AlInLa (P31m), tin at the indium position, substitution level 1/9
functional: r²SCAN
length of lattice vector a: 7.746 Å
unit-cell edge length c: 4.562 Å
average nearest-neighbor distance at the 4-coordinate dopant site: 3.013 Å
per-atom volume change ΔV/V0: -0.003 %

BaCu2Sb2Se6 (P-1)
functional: r²SCAN
length of lattice vector a: 6.132 Å
unit cell dimension b: 7.368 Å
unit-cell edge length c: 8.769 Å

Fe4VTi3 (P4/mmm)
functional: PBEsol
length of lattice vector a: 2.897 Å
unit-cell edge length c: 11.57 Å
D_calc: 7.147 g/cm³
nearest-neighbor distance averaged over all atoms: 2.495 Å
shortest interatomic distance: 2.466 Å

Sc2Ba2O5 (Ima2)
functional: r²SCAN
length of lattice vector a: 16.31 Å
unit cell dimension b: 6.064 Å
unit-cell edge length c: 5.935 Å

PtTiSi (Pnma)
functional: r²SCAN
length of lattice vector a: 6.353 Å
unit cell dimension b: 3.792 Å
unit-cell edge length c: 7.346 Å
experiment: a = 6.336, b = 3.802, c = 7.337 Å (powder XRD, on the paper's own axes)

CsNa2P (Pmmn), Sr substituting for Cs, 1 in 8
functional: r²SCAN
length of lattice vector a: 4.961 Å
unit cell dimension b: 6.799 Å
unit-cell edge length c: 7.457 Å
average nearest-neighbor distance at the 16-coordinate dopant site: 4.009 Å
per-atom volume change ΔV/V0: -1.634 %

BeZnSe2 (Cm)
functional: r²SCAN
length of lattice vector a: 12.65 Å
unit cell dimension b: 3.815 Å
unit-cell edge length c: 6.662 Å

SrMo6Se8 (R-3), Ti substituting for Mo, 1 in 12
functional: r²SCAN
length of lattice vector a: 9.693 Å
unit-cell edge length c: 12.10 Å
average nearest-neighbor distance at the 9-coordinate dopant site: 2.775 Å
per-atom volume change ΔV/V0: 0.350 %

InSc3O2 (Pmmn), cadmium at the indium position, substitution level 1/4
functional: r²SCAN
length of lattice vector a: 3.510 Å
unit cell dimension b: 10.63 Å
unit-cell edge length c: 5.760 Å
average nearest-neighbor distance at the 6-coordinate dopant site: 3.054 Å
per-atom volume change ΔV/V0: -0.552 %

SnZr4Se5Te5 (P3m1)
functional: r2SCAN+D3(BJ)
length of lattice vector a: 3.897 Å
unit-cell edge length c: 32.44 Å

Ga2AsSb (C2/m)
functional: r²SCAN
remark: doubtful: the k-mesh, or the interpolation on it, may be too coarse
length of lattice vector a: 6.674 Å
unit cell dimension b: 3.814 Å

wolframite-type VInO4 (P2/c), mercury at the indium position, substitution level 1/4
functional: r²SCAN
length of lattice vector a: 4.766 Å
unit cell dimension b: 5.690 Å
unit-cell edge length c: 4.966 Å
average nearest-neighbor distance at the 6-coordinate dopant site: 2.274 Å
per-atom volume change ΔV/V0: 2.120 %